When a (100) slab of In₃AsSb₂ (space group I4̄m2, No. 119) (d_slab = 6.8 Å) is calculated with DFT-LDA (remark: doubtful: it includes the strain energy of another functional's geometry), the surface energy γ is 0.58 J/m².
When a sheet of Sb2S3 is calculated with r2SCAN meta-GGA, the ionization energy is 5.43 eV.
When the point defect As_Se (next to 1 Bi and 2 Sb) in BiSbSe₂I₂ (space group Pmn2₁, No. 31) (1 out of 8) is calculated with PBE+D3(BJ), the substitution energy is 1.52 eV.
When a (112̄0) slab of Hf₂CN (space group R3̄m, No. 166) (d_slab = 6.4 Å) is calculated with PET-OMat-S (machine-learned potential), the surface energy γ is 2.85 J/m².
We ran PBE+D3(BJ) on a (101̄0) slab of Li-Al compound Li₅Al₄ (space group P3̄m1, No. 164) (d_slab = 11.5 Å) and found that its work function is 3.40 eV.
When rhodium iridium oxide (RhIrO₄) (space group Cmmm, No. 65) is calculated with MACE-MPA-0 (machine-learned potential), the formation energy from the elements is -0.95 eV per atom.
When the point defect Sn_Bi in bismuth ruthenium oxide (BiRuO₃) (space group R3c, No. 161) (1 out of 6) is calculated with DFT (PBE) (remark: doubtful), the D(E) averaged from about 0.4 eV below to about 0.4 eV above E_F is 0.519 states/eV per atom.
When a (001) slab of indium gallium aluminum nitride (InGaAlN₃) (space group P2₁, No. 4) (d_slab = 9.8 Å) is calculated with SCAN, the ionization energy is 6.28 eV.
We ran r2SCAN meta-GGA on InGaS3 (space group Cc) and found that its formation energy from the elements is -0.77 eV per atom.
When a (112̄0) slab of CuPt-ordered In₂PAs (d_slab = 8.5 Å) is calculated with r2SCAN meta-GGA, the surface energy γ is 0.62 J/m².
When a (112̄0) slab of KCaCO₃F (approx. thickness 8 Å, S instead of the outermost O) is calculated with HSE06 hybrid DFT, the electron affinity is 1.85 eV.
When a neutral S vacancy (site 2 of 5) in W2V2S5Te3 (space group Cm) (24-atom cell, from the pure elements) is calculated with DFT (PBEsol) (remark: doubtful: it includes the strain energy of another functional's geometry), the formation energy E_f is 3.60 eV.
We ran r2SCAN meta-GGA on a (110) slab of scandium indium nitride (Sc₄InN₅) (space group I4/mmm, No. 139) (d_slab = 4.5 Å) and found that its ⟨d_NN⟩ is 2.146 Å, its slab thickness between the outermost nuclei is 2.388 Å and its shortest nearest-neighbor distance is 2.115 Å.
When the point defect Va_Ge (q = 0) (next to 2 Ge and 2 Si) in SnSi₂Ge₃ (space group Imm2, No. 44) (30 atoms/cell) is calculated with DFT (PBE), the average outward displacement of the defect's nearest neighbors is -0.289 Å and the maximum host-atom displacement is 0.468 Å.
We ran DFT (PBE) on the Mn-Sn compound Mn₃Sn (space group P6₃/mmc, No. 194) and found that its V/N is 13.9 Å3/atom. In the lab, it shows a volume of 15.77 Å³/atom (diffraction).
We ran HSE06 hybrid DFT on lithium cobalt oxide (LiCo₂O₄) (space group Imma, No. 74) and found that its maximum site-projected spin moment is 2.981 Bohr magnetons.
When a (010) slab of Y-Hf-Co-Ni compound YHfCoNi (space group Pmc2₁, No. 26) (d_slab = 10.3 Å) is calculated with PET-MAD-S 1.6 (machine-learned potential), the surface energy γ is 1.58 J/m².
When a (001) slab of PdSeS (space group P2₁/c, No. 14) (d_slab = 11.4 Å) is calculated with SCAN, the work function is 5.13 eV.
We ran HSE06@PBE on a (311) slab of antifluorite Na₂Te (d_slab = 8.7 Å) and found that its electron affinity is 2.36 eV.
We ran DFT (PBE) on a (112̄0) slab of MnHgSSe (space group P3m1, No. 156) (d_slab = 8.3 Å) (remark: doubtful: it includes the strain energy of another functional's geometry) and found that its surface energy γ is 0.25 J/m².
We ran DFT (PBE) on the Ru-Co-Sn compound Ru₂CoSn (space group Fm3̄m, No. 225) and found that its D(E) averaged from about 0.4 eV below to about 0.4 eV above E_F is 1.367 states/eV per atom, its spin polarisation in the vicinity of the Fermi level is -29.99 % and its maximum site-projected spin moment is 1.992 Bohr magnetons.
We ran DFT (PBE) on the point defect Va_Si (q = 0) (site 5 of 5) in SnGeSi₁₄ (space group P4̄2m, No. 111) (32 atoms per supercell, pure elements as reference) (remark: doubtful: it includes the strain energy of another functional's geometry) and found that its formation energy E_f is 2.97 eV.
When Hf₃ZrS₅Se₃ (space group Cm, No. 8) is calculated with r2SCAN+D3(BJ), the formation energy from the elements is -1.76 eV per atom.
We ran DFT-LDA on an atomically thin sheet of Fe₂SSe (remark: doubtful) and found that its work function is 4.81 eV.